First-principles data

compound  space group  observed  method  remark  top optical phonon [cm⁻¹]
SmNbO4  C2/c  highest zone-centre phonon 808.7 cm⁻¹ (polycrystal, Raman)  r2SCAN  without LO-TO splitting  810